Simulation summary

Ni₂HfGa (P6₃/mmc, No. 194) by revTPSS → mean atomic volume 14 Å³/atom [experimental value: Ni2HfGa (Fm-3m): volume = 13.81 Å³/atom (diffraction)]